Calculated properties

We ran HSE06 on double perovskite RuLa2LiO6 and found that its maximum local moment m_max is 1.62 μ_B and its μ_0M_s is 0.00 T. When it is measured, the ordered moment is 2.2 μB (powder, for Ru, neutron diffraction). When ordered RbNa0.5Li0.5Te [#115] is calculated with r²SCAN, the formation energy per atom is -1.22 eV/atom.